DFT results

compound; symmetry; theory; result; lab value
beta-MnO₂; P4₂/mnm, No. 136; r²SCAN+U; "modulus of rigidity 119 GPa; elastic modulus (E) 308 GPa"; -
SmCoO₃ perovskite; -; DFT-r2SCAN; "modulus of rigidity 101 GPa; elastic modulus (E) 262 GPa"; -
Sc₂O₂S; P6₃/mmc, No. 194; DFT-r2SCAN; "modulus of rigidity 75 GPa; elastic modulus (E) 193 GPa"; -
scheelite-type HfSiO₄; I4₁/a, No. 88; r²SCAN+rVV10; "modulus of rigidity 126 GPa; elastic modulus (E) 327 GPa"; HfSiO4 (I41/amd): Young's modulus = 297 GPa (powder, nanoindentation)
AlOF; P2₁/c, No. 14; DFT-r2SCAN; "modulus of rigidity 51 GPa; elastic modulus (E) 134 GPa"; -
strained W (glide −1%, normal +1%); -; VASP (PBE) with frozen cores; "shear modulus G 148 GPa; tetragonal shear modulus C′ 156 GPa; Peierls stress 1.14 GPa"; -
SnF₂; Fm3̄m, No. 225; DFT-r2SCAN; "modulus of rigidity 22 GPa; elastic modulus (E) 61 GPa"; SnF2 (monoclinic, C2/c): shear modulus = 12.06 GPa (single crystal, 293 K, Hill average of single-crystal constants, ultrasonic pulse)
Mg₂ZnO₃; Immm, No. 71; DFT-r2SCAN; "modulus of rigidity 110 GPa; elastic modulus (E) 274 GPa"; -
C40 CrSi₂; P6₂22, No. 180; DFT-r2SCAN; "modulus of rigidity 176 GPa; elastic modulus (E) 416 GPa"; shear modulus = 153.3 GPa (single crystal), Young's modulus = 347 GPa
cubic perovskite KPaO₃; -; DFT-r2SCAN; "modulus of rigidity 68 GPa; elastic modulus (E) 176 GPa"; -
MgMoO₃; C2/m, No. 12; DFT-r2SCAN; "modulus of rigidity 84 GPa; elastic modulus (E) 212 GPa"; -
Ta₉O₂₁(AsO₄); I4̄, No. 82; DFT-r2SCAN; "modulus of rigidity 86 GPa; elastic modulus (E) 224 GPa"; -
Li2Al3AsO8; R-3m; DFT-r2SCAN; "modulus of rigidity 103 GPa; elastic modulus (E) 254 GPa"; -
Dy₂NiSi₂; Immm, No. 71; DFT-r2SCAN; "modulus of rigidity 63 GPa; elastic modulus (E) 156 GPa"; -
HgF₂; Fm3̄m, No. 225; DFT-r2SCAN; "modulus of rigidity 19 GPa; elastic modulus (E) 53 GPa"; -
HfAuGa; P6̄m2, No. 187; DFT-r2SCAN; "modulus of rigidity 71 GPa; elastic modulus (E) 182 GPa"; -
SrHfS2; P63/mmc; DFT-r2SCAN; "modulus of rigidity 59 GPa; elastic modulus (E) 147 GPa"; -
Lu₃HfCN₃; R3m, No. 160; DFT-r2SCAN; "modulus of rigidity 155 GPa; elastic modulus (E) 367 GPa"; -
ZrGaSb; P4/nmm, No. 129; DFT-r2SCAN; "modulus of rigidity 43 GPa; elastic modulus (E) 112 GPa"; -
PbGe₁₃O₂₈; Cmmm, No. 65; r²SCAN+rVV10; "modulus of rigidity 134 GPa; elastic modulus (E) 341 GPa"; -
K₂BeO₂; P2₁/c, No. 14; DFT-r2SCAN; "modulus of rigidity 14 GPa; elastic modulus (E) 38 GPa"; -
Heusler Cu₂ZrAl; Fm3̄m, No. 225; DFT-r2SCAN; "modulus of rigidity 55 GPa; elastic modulus (E) 147 GPa"; -
CoRh₃O₆; P2₁, No. 4; DFT-r2SCAN; "modulus of rigidity 132 GPa; elastic modulus (E) 339 GPa"; -
NaCl-type BaS; -; DFT-r2SCAN; "modulus of rigidity 26 GPa; elastic modulus (E) 65 GPa"; -